Calculated properties

MACE-MPA-0 (machine-learned potential) run on trigonal GaAlNAs in P3m1, on the lattice of GaAlNP finished: wavenumber of the lowest-lying optical phonon at the Brillouin zone centre (negative if imaginary) = 130.3 cm-1
SevenNet-l3i5 (machine-learned potential) run on cubic ordered Al₀.₇₅In₀.₂₅P in P4̄3m, +0.5% biaxial strain in the (001) plane finished: wavenumber of the lowest-lying optical phonon at the Brillouin zone centre (negative if imaginary) = 101.2 cm-1
PET-OMat-S (machine-learned potential) run on VFeSi in F-43m finished: wavenumber of the lowest-lying optical phonon at the Brillouin zone centre (negative if imaginary) = 252.6 cm-1
MACE-MPA-0 (machine-learned potential) run on orthorhombic ordered Mg₀.₄Zn₀.₆O in Imm2 finished: wavenumber of the lowest-lying optical phonon at the Brillouin zone centre (negative if imaginary) = 82.77 cm-1
GFN1-xTB (tight binding) run on trigonal Ga₂AlAs₃ (gallium aluminum arsenide) in P3m1 finished: wavenumber of the lowest-lying optical phonon at the Brillouin zone centre (negative if imaginary) = 43.15 cm-1
Tersoff (force field) run on orthorhombic ordered Si₀.₅Ge₀.₅ in Imm2 finished: wavenumber of the lowest-lying optical phonon at the Brillouin zone centre (negative if imaginary) = 154.1 cm-1
PBE run on ZnO (zinc oxide), -1.6% uniaxial strain along [1-100] finished: wavenumber of the lowest-lying optical phonon at the Brillouin zone centre (negative if imaginary) = 88.55 cm-1
MACE-MPA-0 (machine-learned potential) run on rhombohedral Li₂TaNbS₆ (lithium tantalum niobium sulfide) in R3 finished: wavenumber of the lowest-lying optical phonon at the Brillouin zone centre (negative if imaginary) = 44.97 cm-1
PET-OMat-S (machine-learned potential) run on orthorhombic MnSnO₄ (manganese tin oxide) in Cmmm finished: wavenumber of the lowest-lying optical phonon at the Brillouin zone centre (negative if imaginary) = 77.14 cm-1
rev-vdW-DF2 run on half-Heusler TiCoSb, at 2 GPa finished: wavenumber of the lowest-lying optical phonon at the Brillouin zone centre (negative if imaginary) = 235.3 cm-1
PBEsol run on rhombohedral YAlO₃ (yttrium aluminum oxide) in R3̄c, on the lattice of LaAlO3 finished: wavenumber of the lowest-lying optical phonon at the Brillouin zone centre (negative if imaginary) = -99.42 cm-1, one-third of the trace of the high-frequency dielectric tensor = 4.289, directionally averaged long-wavelength refractive index = 2.071, optical anisotropy Δn (ne − no) = -0.045; vs measured: unstrained YAlO3 (Pnma): refractive index = 1.96, size of the birefringence = 0.017 (single crystal, at 589 nm); unstrained YAlO3 (orthorhombic distorted perovskite (Pbnm), Pnma): electronic permittivity = 3.677 (single crystal, along a, 300 K, spectroscopic ellipsometry)
PBE run on cubic Zr-Zn compound ZrZn₂ in Fd3̄m, on the lattice of TaZn2 finished: wavenumber of the lowest-lying optical phonon at the Brillouin zone centre (negative if imaginary) = 120.5 cm-1
SevenNet-l3i5 (machine-learned potential) run on monoclinic TiTaGeSi₃ in C2 finished: wavenumber of the lowest-lying optical phonon at the Brillouin zone centre (negative if imaginary) = 118.9 cm-1
PBEsol run on trigonal Mg₃Bi₂ finished: wavenumber of the lowest-lying optical phonon at the Brillouin zone centre (negative if imaginary) = 54.35 cm-1
PET-OMat-S (machine-learned potential) run on InGa3N3Sb in Pmm2 finished: wavenumber of the lowest-lying optical phonon at the Brillouin zone centre (negative if imaginary) = 59.01 cm-1
rVV10 run on orthorhombic ordered W₀.₂₅Mo₀.₇₅Te₂ in Imm2 finished: wavenumber of the lowest-lying optical phonon at the Brillouin zone centre (negative if imaginary) = 22.37 cm-1
MACE-MPA-0 (machine-learned potential) run on VWC2 in Pmm2 finished: wavenumber of the lowest-lying optical phonon at the Brillouin zone centre (negative if imaginary) = 175.1 cm-1
PBE run on trigonal Sc₂InN₃ (scandium indium nitride) in P3̄m1, +1.2% biaxial strain in the (0001) plane finished: wavenumber of the lowest-lying optical phonon at the Brillouin zone centre (negative if imaginary) = 110.8 cm-1
revPBE+D3(BJ) run on tetragonal Li₂HgI₄ (lithium mercury iodide) in I4̄ finished: wavenumber of the lowest-lying optical phonon at the Brillouin zone centre (negative if imaginary) = 33.34 cm-1
SevenNet-l3i5 (machine-learned potential) run on orthorhombic Ti-Ta-Al compound TiTaAl₂ in Pmmm finished: wavenumber of the lowest-lying optical phonon at the Brillouin zone centre (negative if imaginary) = 63.36 cm-1
PET-MAD-S 1.6 (machine-learned potential) run on trigonal ordered ZnSe₀.₅Te₀.₅ in P3m1, -1% biaxial strain in the (11-20) plane finished: wavenumber of the lowest-lying optical phonon at the Brillouin zone centre (negative if imaginary) = 49.46 cm-1
PET-OMat-S (machine-learned potential) run on tetragonal Fe-Pd-Pt compound FePdPt₂ in P4/mmm (remark: not the ground state) finished: wavenumber of the lowest-lying optical phonon at the Brillouin zone centre (negative if imaginary) = 100.7 cm-1
PBE run on trigonal YScInN₃ (yttrium scandium indium nitride) in P3m1, +1.5% biaxial strain in the (0001) plane finished: wavenumber of the lowest-lying optical phonon at the Brillouin zone centre (negative if imaginary) = 94.84 cm-1, one-third of the trace of the high-frequency dielectric tensor = 9.468
PBEsol run on hexagonal Sr-Ga compound SrGa₂ in P6/mmm, -3% uniaxial strain along [1-100] finished: wavenumber of the lowest-lying optical phonon at the Brillouin zone centre (negative if imaginary) = 68.62 cm-1
PBEsol run on rhombohedral LaAgO₂ (lanthanum silver oxide) in R3̄m, at 5 GPa finished: wavenumber of the lowest-lying optical phonon at the Brillouin zone centre (negative if imaginary) = 85.54 cm-1, one-third of the trace of the high-frequency dielectric tensor = 5.056, directionally averaged long-wavelength refractive index = 2.249
PET-OMat-S (machine-learned potential) run on rhombohedral InBN₂ in R3m, at 8 GPa finished: wavenumber of the lowest-lying optical phonon at the Brillouin zone centre (negative if imaginary) = 185.4 cm-1
PBEsol run on orthorhombic Pb₃Hg₃Zn₂Se₈ (lead mercury zinc selenide) in Cmm2 finished: wavenumber of the lowest-lying optical phonon at the Brillouin zone centre (negative if imaginary) = -25.54 cm-1
PET-OMat-S (machine-learned potential) run on orthorhombic Mg₃PtSe₂Te₂ in Pmmm finished: wavenumber of the lowest-lying optical phonon at the Brillouin zone centre (negative if imaginary) = -79.98 cm-1
PET-OMAD-S (machine-learned potential) run on cubic Ca-La compound Ca₂La in Fd3̄m finished: wavenumber of the lowest-lying optical phonon at the Brillouin zone centre (negative if imaginary) = 41.48 cm-1
PBEsol run on rutile ZnF2 in P42/mnm, +1.6% uniaxial strain along [100] finished: wavenumber of the lowest-lying optical phonon at the Brillouin zone centre (negative if imaginary) = 63.77 cm-1, one-third of the trace of the high-frequency dielectric tensor = 2.572, directionally averaged long-wavelength refractive index = 1.604; vs measured: unstrained ZnF2 (rutile, P42/mnm): refractive index = 1.497 (single crystal)
MACE-MPA-0 (machine-learned potential) run on Ca2H3NO6 in P-62m finished: wavenumber of the lowest-lying optical phonon at the Brillouin zone centre (negative if imaginary) = 39.60 cm-1
PET-OMat-S (machine-learned potential) run on trigonal Mg₃Zn₅S₇Se in P3m1 finished: wavenumber of the lowest-lying optical phonon at the Brillouin zone centre (negative if imaginary) = 26.25 cm-1